crystal  symmetry  system  observed  method  calculated band gap [eV]
IrCo  P-6m2  3 + 3 superlattice  -  WC  0.0
CdSc2Se4  -  sheet, two layers, parallel, Se over Sc  -  PBE+D3(BJ)  1.3
HgZnSeTe  R3m  -  -  HSE  0.6
ordered PdSn0.5Ge0.5  Pmn21  -  -  GGA-PBE  0.0
face-centered cubic Au  -  -  band gap = 0 eV (a metal, no gap)  RPBE+D3  0.0
InS  -  2D sheet, two layers, turned 180°, S over S  -  HSE  2.4
Mg3AsP  Cmme  1 + 1 superlattice  -  GGA-PBEsol  0.4
MoTe2  -  2D sheet, two layers, turned 180°, Te over a hollow  -  PBE+D3(BJ)  1.0
H2CaCdO2Cl2  P3m1  3 + 3 superlattice  -  GGA-PBEsol  2.5
In2AlGaN4  Cm  1 + 1 superlattice  -  HSE06@PBE  1.9
BiAsSe2Te  -  sheet  -  HSEsol  1.2
ScSbSeTe2  -  2D sheet  -  LDA  0.8
WS2  -  2D sheet, two layers, turned 180°, S over S  -  r²SCAN+rVV10  1.8
Bi4Mg4SrBa  P-3m1  2 + 2 superlattice  -  HSE06@PBE  1.0
InGaSe2  -  sheet  -  HSEsol  2.4
wurtzite AlN  P63mc  -  band gap = 6.2 eV (adamantine, 300 K)  LDA (VWN)  4.1
SnSb2Te4  -  2D sheet  -  r²SCAN  0.8
K2CdPbPSb  Pc  2 + 2 superlattice  -  GGA-PBE  0.2
Sc2Ag4MgAl  P4/nmm  2 + 2 superlattice  -  LDA (VWN)  0.0
Zn2Cd2Se2TeS  P3m1  2 + 2 superlattice  -  GGA-PBE  0.4
In3PAsSb  Imm2  -  -  optB86b-vdW  0.0
MoTiSiGe  P-6m2  2 + 2 superlattice  -  LDA  0.0
ZnMgHg2S4  P3m1  2 + 2 superlattice  -  HSE06@PBE  1.5
BaSrPt2As2  P-6m2  4 + 4 superlattice  -  GGA-PBE  0.0
CaAl2Si2-type BaCd2As2  P-3m1  -  band gap = 0.73 eV (powder, photoluminescence)  PBE0@PBE  1.4
TaS2  -  2D sheet  -  PBE+rVV10L  0.0
ordered Sc0.5In0.5N  P3m1  4 + 4 superlattice  -  GGA-PBEsol  0.6
ordered Sn0.25Si0.75  Pmn21  -  -  HSE  0.8
ordered PbS0.25Se0.75  Pmm2  -  -  rev-vdW-DF2  0.4
WMoGe2Si2  P4mm  1 + 1 superlattice  -  GGA-PBE  0.0
Cu2ScGaO4  P-3m1  1 + 1 superlattice  -  GGA-PBEsol  1.1
AlGa2InP4  Pm  -  -  HSE06@PBE  2.0